Simulation summary

In the lab, unstrained SZn (F-43m) shows a volume of 19.78 Å³/atom (diffraction). Within PET-OMAD-S+D3(BJ) (machine-learned potential), zinc-blende SZn (space group F-43m, No. 216) (+2% biaxial strain in the (111) plane) is found to have a mean atomic volume of 19 A^3/atom. Within SevenNet-0 (machine-learned potential), rock-salt SrTe (space group Fm-3m, No. 225) (+3% biaxial strain in the (001) plane) is found to have a strain energy of 12.31 meV atom⁻¹ and an average in-plane normal stress (+ tensile, − compressive) of 1.629 GPa. N6Nb5Ta (space group P-62m, No. 189) (+0.8% biaxial strain in the (0001) plane) was studied in LDA, where its theoretical electronic band gap equals 0.0 eV. Within PBE+D3, MgZn3O4 (space group Pm) is found to have an electron band mass of 0.21 mₑ. TaSiC2 (space group P3m1) was studied in PBEsol, where its E_f equals 0.0 eV atom⁻¹. Experimentally, Li3Sb (P63/mmc) has a volume of 19.88 Å³/atom (diffraction). Within PBE+D3(BJ), alpha-Li3Sb is found to have a mean atomic volume of 19 A^3/atom. Within PBE, Ca2O6SnZr (space group I4/m, No. 87) (remark: doubtful) is found to have a m_h* (harmonic average over directions) of 1.535 mₑ. Experimentally, AlN (2H, P63mc) at ambient pressure has a band gap of 6.2 eV (direct). Within GW (G0W0@PBEsol), AlN (at 3 GPa) is found to have a theoretical electronic band gap of 5.7 eV. LiMgPdSn (space group F-43m, No. 216) was studied in MACE-MPA-0 (machine-learned potential), where its min. optical phonon freq. at Γ (imag. as negative) equals 120.9 cm-1. Cs2SnI6 (space group Fm-3m) (-2% biaxial strain in the (001) plane) was studied in WC (remark: without LO-TO splitting), where its maximum zone-center phonon frequency (no LO-TO splitting) equals 165 cm-1. Within PBEsol, Ge7Hf6Sn (space group C2/m, No. 12) is found to have a mean atomic volume of 19 A^3/atom. GeO4Si (space group Cmmm, No. 65) (at 8 GPa) was studied in PBEsol, where its m_h* (harmonic average over directions) equals 1.250 mₑ. S2Se4Sn3 (space group C2/m, No. 12) (C2/m order with 56% unlike pairs) was studied in HSE06@PBE, where its theoretical E_g^dir equals 1.442 eV. As measured, Si0.7Ge0.3 (alloy, amorphous) has an optical gap of 1.55 eV (film, hydrogenated (a-Si1-xGex:H), glow discharge). Ge3Si7 (space group Cm, No. 8) (+1% biaxial strain in the (100) plane) was studied in PBE0@PBE, where its theoretical electronic band gap equals 1.6 eV. Within rigid-ion Morse (force field), AlCuO6Ti2 (space group R3, No. 146) (-0.75% biaxial strain in the (0001) plane) is found to have a strain energy of 1.542 meV atom⁻¹ and an average in-plane normal stress (+ tensile, − compressive) of -3.513 GPa. Within LDA, ZrScPb2 (space group Pmmm) is found to have a density ρ of 10.10 g/cm^3, a mean nearest-neighbor separation of 3.006 angstrom, a cell parameter a of 4.203 angstrom, a lattice parameter b of 4.299 angstrom, a unit cell dimension c of 5.012 angstrom and an average Sc-site bond length (12 nearest neighbors) of 3.193 angstrom. Within MACE-MPA-0 (machine-learned potential), CsInO2 (space group P6_3/mmc, No. 194) is found to have a mean atomic volume of 18 A^3/atom. CoNi2W (space group Pmmm, No. 47) was studied in SevenNet-0 (machine-learned potential) (remark: not the ground state), where its bulk modulus equals 266 GPa. Within PBEsol, BrNSr2 (space group R-3m, No. 166) is found to have a min. optical phonon freq. at Γ (imag. as negative) of 80.00 cm-1, a ⟨ε_∞⟩ of 5.144 and an orientationally averaged refractive index in the long-wavelength limit of 2.268. GeN4Si2 (space group P2_1/m, No. 11) (+1.6% biaxial strain in the (001) plane, other dimensions held) was studied in PBE, where its average in-plane normal stress (+ tensile, − compressive) equals 7.585 GPa. Within MACE-MPA-0 (machine-learned potential), AsB4NSb2 (space group R3m, No. 160) is found to have a mean atomic volume of 14 A^3/atom. As measured, CuGaO2 (R-3m) at ambient pressure has a volume of 11.32 Å³/atom (diffraction). CuGaO2 (space group I4mm, No. 107) (at 16 GPa) was studied in r²SCAN+D3(BJ), where its mean atomic volume equals 10 A^3/atom. N2ScY (space group C2/m, No. 12) was studied in PBEsol, where its min. optical phonon freq. at Γ (imag. as negative) equals 106.1 cm-1. BiGeSbSe4 (space group I-4m2, No. 119) was studied in PBEsol, where its mean atomic volume equals 26 A^3/atom.